compound & symmetry & case & theory & remark & result & expt. \\
\hline
ScAlSi & P-6m2 & - & PET-OMat-S (machine-learned potential) & - & highest zone-centre vibration of the computed cell 454.6 cm⁻¹ & - \\
trigonal ordered ReSe0.25Te1.75 & P3m1 & - & LDA & - & density of states within about 0.4 eV of the Fermi level 0.809 states/eV per atom & - \\
trigonal Zn3SeTe2 & P3m1 & - & HSE06@PBE & - & calculated smallest direct gap 1.316 eV & - \\
orthorhombic Fe2Pt3Ni3 & Pmmm & - & WC & doubtful: it includes the strain energy of another functional's geometry & formation energy -0.2 eV per atom & - \\
tetragonal Sr2HfRuO6 & P4/mmm & - & rVV10 & - & calculated band gap 0.0 eV & - \\
monoclinic Bi4O3S3 & C2 & - & MACE-MPA-0+D3(BJ) (machine-learned potential) & - & volume 20 Å³ per atom & - \\
HfZr2SnS8 & C2/m & - & PET-OMAD-S (machine-learned potential) & - & formation energy -1.3 eV per atom & - \\
NiAs-type AlAs & P6_3/mmc & - & LAK & - & density of states within about 0.2 eV of the Fermi level 0.124 states/eV per atom; energy relative to the wurtzite structure 416.2 meV/atom & - \\
cubic HgSO4 & F-43m & - & AM05 & - & electron effective mass 0.43 electron masses & - \\
orthorhombic TiTaMo & Imma & - & PBE & - & density of states within about 0.2 eV of the Fermi level 0.854 states/eV per atom & - \\
tetragonal LaYAl2O6 & P4/mmm & - & SevenNet-l3i5 (machine-learned potential) & without LO-TO splitting & highest zone-center phonon 746 cm⁻¹ & - \\
cubic LiMgPdSn & F-43m & - & PBEsol & - & bulk modulus 83 GPa & - \\
monoclinic In3GaAl2N6 & Cm & ε_biax = +2% in the (100) plane & HSE06@PBE & - & calculated smallest direct gap 1.727 eV & - \\
orthorhombic ordered Cd0.5Zn0.5Fe2O4 & Pmmn & - & PBE+U & - & lattice constant a 6.020 Å; lattice constant b 10.67 Å; lattice constant c 5.195 Å & - \\
CaCl2 & Fm-3m & - & AM05 & - & lowest optical phonon at the zone centre (negative if imaginary) 147.0 cm⁻¹; mean electronic relative permittivity 3.156; long-wavelength refractive index (mean over directions) 1.776; birefringence (extraordinary less ordinary index) 0.000 & CaCl2 (hydrophilite, Pnnm): refractive index = 1.605 (at 589 nm) \\
tetragonal Sc2TaVO8 & I-4 & ε_biax = -1.5% in the (001) plane & PBE0+D3(BJ)-ATM & - & calculated smallest direct gap 4.910 eV & - \\
tetragonal TiYAl2O6 & P4/mmm & - & revPBE & - & magnetic moment 0.1 μB per atom & - \\
c-BN & - & P = 1.5 GPa & PBE & - & calculated band gap 4.5 eV & BN (cubic, F-43m) at ambient pressure: band gap = 6.4 eV \\
triclinic MgH2MoO5 & P-1 & ε_[001] = -1%, uniaxial & PBE & - & energy relative to the unstrained cell 0.457 meV/atom; uniaxial stress, positive in tension -0.909 GPa & - \\
monoclinic ordered GaSe0.75S0.25 & Pm & - & PBE+D3(BJ) & - & hole mass (harmonic mean over directions) 0.256 m_e; shear modulus (Hill average) 19.59 GPa; Young's modulus (Hill average) 48.80 GPa; Poisson's ratio (Hill average) 0.245 & - \\
trigonal Ga3Al3As5Sb & P3m1 & ε_biax = -3% in the (10-10) plane & GFN1-xTB (tight binding) & - & volume 23 Å³ per atom & - \\
cubic Cu2O & Pn-3m & ε_biax = -1.2% in the (111) plane & SevenNet-0+D3(BJ) (machine-learned potential) & - & volume 13 Å³ per atom & unstrained Cu2O (Pn-3m): volume = 12.97 Å³/atom (diffraction) \\
orthorhombic NbW6 & Fmmm & ε_[001] = -1%, uniaxial & PBE & - & longest distance from W to its first shell of neighbours 3.234 Å; mean transverse strain 0.304 % & - \\
monoclinic BaNi2As2 & C2/m & ε_biax = +2% in the (001) plane & PBE & - & longest distance from Ba to its first shell of neighbours 4.253 Å; strain normal to the (001) plane -1.404 % & - \\
rhombohedral Sb & - & ε_biax = +0.75% in the (0001) plane & WC & - & volume 31 Å³ per atom & unstrained Sb (R-3m): volume = 29.96 Å³/atom (4 K, diffraction) \\
trigonal ZnSiSb2 & P3m1 & - & LDA & - & volume 27 Å³ per atom & - \\
monoclinic Cd3SiGe2N6 & C2/m & with the lattice vectors of Zn3SiGe2N6 & LDA & doubtful & hole mass (harmonic mean over directions) 0.563 m_e & - \\
M'-YTaO4 & P2/c & ε_biax = -1.6% in the (001) plane & PET-MAD-S 1.6+D3(BJ) (machine-learned potential) & - & volume 12 Å³ per atom & unstrained YTaO4 (P2/c): volume = 12.22 Å³/atom (diffraction) \\
rock-salt SnS & Fm-3m & - & r²SCAN & - & density 5.103 g/cm³; mean distance to the nearest neighbour 2.906 Å; lattice constant a 5.811 Å; mean distance from the Sn site to its 6 nearest neighbours 2.906 Å & a = 5.8 Å (NaCl type, 298 K); SnS (orthorhombic, Pnma): density = 5.22 g/cm³ (298 K) \\
CsCl-type TiFe & - & P = 8 GPa & LAK & - & volume 13 Å³ per atom & TiFe (Pm-3m) at ambient pressure: volume = 13.18 Å³/atom (diffraction) \\
orthorhombic CoNi3B2 & Fmm2 & +2% [001] uniaxial strain, lateral dimensions fixed & PBEsol & - & density of states within about 0.2 eV of the Fermi level 0.755 states/eV per atom; spin polarisation near the Fermi level -15.52 %; largest spin moment on one atom 0.558 μB; energy relative to the unstrained cell 4.960 meV/atom; uniaxial stress, positive in tension 9.077 GPa & - \\
cubic Ge3N4 & Fd-3m & with the lattice vectors of Si3N4 & PBE & - & mean distance to the nearest neighbour 1.813 Å; mean distance from the Ge site to its first shell of neighbours 1.866 Å & - \\